With evGW0@r2SCAN, we obtain for Se2I in C2/m a theoretical direct band gap of 1.461 eV.

Calculations on WMo2S2Se2Te2 in P3m1 (-3% biaxial strain in the (0001) plane) with PBE0 yield a theoretical direct band gap of 1.500 eV.

With GLLB-SC, we obtain for CF-type calcium monoaluminate a theoretical direct band gap of 8.606 eV.

With HISS+SOC, we obtain for Cs2K4I5Br in Amm2 (+3.6% shear strain between [001] and [010]) a theoretical direct band gap of 4.830 eV, a hole effective mass (harmonic mean over directions) of 1.032 m_0, a strain energy of 0.493 meV/atom and a shear component of the stress tensor of 0.107 GPa.

Calculations on AgAlBr3I in #1 with DFT (r2SCAN) yield a theoretical direct band gap of 3.740 eV.

Calculations on SnWO5 (tin tungsten oxide) in #5 with optPBE-vdW yield a theoretical direct band gap of 2.481 eV.

Calculations on Ga2MgSSe3 in #1 with hybrid DFT (HSE06) yield a theoretical direct band gap of 3.089 eV and a hole effective mass (harmonic mean over directions) of 0.495 m_0.

Calculations on wurtzite indium monophosphide (-2.4% biaxial strain in the (10-10) plane) with hybrid DFT (HSE06) yield a theoretical direct band gap of 1.585 eV, a strain energy of 12.79 meV/atom and a mean in-plane normal stress in the tension-positive convention of -3.347 GPa. As measured, InP (P63mc) has a band gap of 1.42 eV (nanostructure, 300 K, photoluminescence).

With hybrid DFT (HSE06), we obtain for LaN2OTa in #69 (+0.75% biaxial strain in the (001) plane) a theoretical direct band gap of 1.604 eV, a hole effective mass (harmonic mean over directions) of 2.045 m_0, a strain energy of 1.793 meV/atom and a mean in-plane normal stress in the tension-positive convention of 3.175 GPa. As measured, unstrained LaN2OTa (alloy, Imma) has a band gap of 2.0 eV (optical measurement).

With HSE06+D3(BJ), we obtain for zinc telluride (ZnTe) in #164 a theoretical direct band gap of 1.781 eV. Experimentally, ZnTe (F-43m) has a band gap of 2.39 eV (2 K).

With DFT (r2SCAN), we obtain for AsBiCa2OSr2 in #107 (+3% biaxial strain in the (110) plane) a theoretical direct band gap of 1.380 eV.

With HSEsol, we obtain for Ag3InAl2Se6 (silver indium aluminum selenide) in #24 a theoretical direct band gap of 1.643 eV.

With hybrid DFT (HSE06), we obtain for Cd3Hg2ZnSe6 (cadmium mercury zinc selenide) in #156 (on the lattice of Cd3Hg2ZnS6) a theoretical direct band gap of 0.977 eV.

Calculations on Ba2ClNaO6 in #225 with PBE0@PBE yield a theoretical direct band gap of 3.660 eV.

Calculations on LiLaO2 (lithium lanthanum oxide) in #166 with sX-LDA yield a theoretical direct band gap of 5.516 eV.

Calculations on C10H5FN2 in #2 with mBJ yield a theoretical direct band gap of 2.806 eV.

With DFT (PBEsol), we obtain for La2AlLuO6 (lanthanum aluminum lutetium oxide) in #6 a theoretical direct band gap of 3.486 eV.

With r2SCAN0, we obtain for carbon dioxide (CO2) in #60 (-1.5% biaxial strain in the (100) plane) a theoretical direct band gap of 9.490 eV.

With hybrid DFT (HSE06), we obtain for rock-salt yttrium(III) nitride (-1% biaxial strain in the (111) plane) a theoretical direct band gap of 1.463 eV, a strain energy of 3.680 meV/atom and a mean in-plane normal stress in the tension-positive convention of -4.116 GPa. Experiment gives unstrained YN (Fm-3m) a smallest direct gap of 1.45 eV (powder, optical absorption edge).

Calculations on WAlO4 (tungsten aluminum oxide) in #12 (+2.4% biaxial strain in the (001) plane) with hybrid DFT (HSE06) yield a theoretical direct band gap of 2.374 eV, a strain energy of 15.14 meV/atom and a mean in-plane normal stress in the tension-positive convention of 10.35 GPa.

With GW (G0W0@HSE06), we obtain for Al4BaPbSe4Te4 in #21 a theoretical direct band gap of 2.998 eV and a median energy of optical excitations of 5.681 eV.

With hybrid DFT (HSE06), we obtain for TlSr2BiO5 in Immm a theoretical direct band gap of 3.119 eV and a hole effective mass (harmonic mean over directions) of 1.030 m_0.

With GW (G0W0@PBEsol), we obtain for Ge2H12B2N2 in P21/c (at 1 GPa) a theoretical direct band gap of 5.726 eV.

With hybrid DFT (HSE06), we obtain for ZnTl3AsSe4 in P1 (-0.5% biaxial strain in the (001) plane) a theoretical direct band gap of 0.757 eV, a strain energy of 0.273 meV/atom and a mean in-plane normal stress in the tension-positive convention of -0.272 GPa.

With r2SCANh, we obtain for K2CdSnI6 (potassium cadmium tin iodide) in #146 (+1% biaxial strain in the (0001) plane) a theoretical direct band gap of 2.443 eV.

Calculations on SrSbVO5 in P-1 (-2% biaxial strain in the (100) plane) with DFT (r2SCAN) yield a theoretical direct band gap of 2.454 eV.

With hybrid DFT (HSE06), we obtain for M'-yttrium orthotantalate in #13 a theoretical direct band gap of 6.168 eV. Experimentally, YTaO4 (C2/c) has a band gap of 5.0 eV (transmittance).

Calculations on AgCaLaS2Se in #63 (on the lattice of PbLaAgS2Se) with hybrid DFT (HSE06) yield a theoretical direct band gap of 2.684 eV.

With evGW@r2SCAN, we obtain for Ge3Si3N8 in R3 (-3% uniaxial strain along [0001]) a theoretical direct band gap of 5.594 eV.

Calculations on Sr2SnCl8 in C2/m with DFT (r2SCAN) yield a theoretical direct band gap of 2.590 eV.

With hybrid DFT (HSE06), we obtain for NiSnSe3 (nickel tin selenide) in #12 a theoretical direct band gap of 1.480 eV.

With DSH, we obtain for SSeSi in #49 a theoretical direct band gap of 4.390 eV.